First-principles data

Task: estimate the rev-vdW-DF2 result for 4Hb-TaSe2 in P63/mmc.
Answer: volume 21.7 Å³ per atom
In the lab, it shows a volume of 21.67 Å³/atom (diffraction).

Task: estimate the HSE06 hybrid DFT result for MoPd8 in I4/mmm (-1.5% biaxial strain in the (001) plane).
Answer: volume 14.6 Å³ per atom

Q: What does SevenNet-0 (machine-learned potential) give for In3Ga2N3Sb2 in Imm2?
A: The volume is 20.3 Å³ per atom.

Q: What does DFT (PBEsol) give for YCd4 in Pmma?
A: The volume is 22.3 Å³ per atom.

Q: What does PET-OMat-S (machine-learned potential) give for HfMnRhRu in P-42m?
A: The volume is 15.5 Å³ per atom.

Task: estimate the MACE-MPA-0 (machine-learned potential) result for tetragonal Ti₂ZrCo₃ in P4/mmm.
Answer: volume 14.1 Å³ per atom

Q: What does DFT (PBEsol) give for orthorhombic HfMn₂Ga₄ in Immm?
A: The volume is 15.0 Å³ per atom.

Q: What does DFT (PBEsol) give for trigonal Hf₃ZrBi₂As₂ in P3m1?
A: The volume is 22.0 Å³ per atom.

Q: What does r²SCAN+D3(BJ) give for trigonal NbMo₂S₄Se₂ in P3m1?
A: The volume is 19.7 Å³ per atom.

Task: estimate the SevenNet-l3i5 (machine-learned potential) result for tetragonal Ti₅Co₄Ag in P4/mmm.
Answer: volume 14.0 Å³ per atom

Q: What does DFT (PBEsol) give for hexagonal Hf₆HgBi₂ in P6̄2m?
A: The volume is 22.1 Å³ per atom.

Q: What does CHGNet 0.3.0 (machine-learned potential) give for cubic BaRhSi in P2₁3 (biaxial ε∥ = -1%, (110) plane)?
A: The volume is 24.7 Å³ per atom.

Q: What does WC give for cubic cobalt aluminide in P2₁3?
A: The volume is 11.9 Å³ per atom.

Q: What does PET-MAD-S 1.6 (machine-learned potential) give for orthorhombic CsGaTe₂ in Ama2?
A: The volume is 46.8 Å³ per atom.
Experimentally, CsGaTe2 (C2/c) has a volume of 38.40 Å³/atom (diffraction).

Task: estimate the DFT-LDA result for t-zirconia.
Answer: volume 10.8 Å³ per atom
Experimentally, it has a volume of 11.16 Å³/atom (diffraction).

Q: What does DFT (PBEsol) give for orthorhombic BaPdSn₂ in Pnma?
A: The volume is 26.0 Å³ per atom.

Task: estimate the DFT (PBEsol) result for monoclinic KBe₂F₅ in C2.
Answer: volume 13.4 Å³ per atom

Task: estimate the SevenNet-0 (machine-learned potential) result for rhombohedral Tl₃SeO₃F₃ in R3m.
Answer: volume 18.2 Å³ per atom

Q: What does PET-MAD-S 1.6+D3(BJ) (machine-learned potential) give for orthorhombic Sr₂ZnPBi in Cmc2₁ (at 4 gigapascals)?
A: The volume is 26.0 Å³ per atom.

Q: What does DFT (PBEsol) give for HfCrNb2C4 in C2/m (no spin)?
A: The volume is 10.6 Å³ per atom.

Task: estimate the optB88-vdW result for CrB-type YGe.
Answer: volume 23.3 Å³ per atom

Q: What does r2SCAN meta-GGA give for trigonal ordered In₀.₅Ga₀.₅As in P3m1?
A: The volume is 25.6 Å³ per atom.

Task: estimate the PET-OMAD-S (machine-learned potential) result for tetragonal potassium hexachloroplatinate in P4/mnc.
Answer: volume 25.7 Å³ per atom
Experiment gives K2PtCl6 (Fm-3m) a volume of 24.95 Å³/atom (8 K, diffraction).

Task: estimate the DFT (PBEsol) result for NbNi4Co in F-43m.
Answer: volume 11.5 Å³ per atom

Q: What does r2SCAN meta-GGA give for trigonal thallium(I) telluride in P3̄m1 (biaxial ε∥ = +4.5%, (0001) plane)?
A: The volume is 37.1 Å³ per atom.
As measured, unstrained Tl2Te (C2/c) has a volume of 32.68 Å³/atom (293 K, diffraction).

Q: What does N12 give for cubic lanthanum phosphide in Pm3̄m?
A: The volume is 22.5 Å³ per atom.
Experimentally, LaP (Fm-3m) has a volume of 27.34 Å³/atom (diffraction).

Task: estimate the DFT (PBEsol) result for ScGaO3 in Pmn21.
Answer: volume 11.0 Å³ per atom

Task: estimate the r2SCAN meta-GGA result for K2Li2SrP2 in R-3m.
Answer: volume 29.7 Å³ per atom

Q: What does DFT (PBEsol) give for Ti3AlC2 in P63/mmc (-3% biaxial strain in the (11-20) plane)?
A: The volume is 11.9 Å³ per atom.

Q: What does r2SCAN meta-GGA give for orthorhombic RuGe₂ in Cmce?
A: The volume is 16.1 Å³ per atom.

Q: What does r2SCAN meta-GGA give for orthorhombic V₂Sn in Cmcm?
A: The volume is 15.7 Å³ per atom.

Q: What does DFT (PBEsol) give for orthorhombic Hf₂TiFe₄Ge₄ in Immm?
A: The volume is 14.3 Å³ per atom.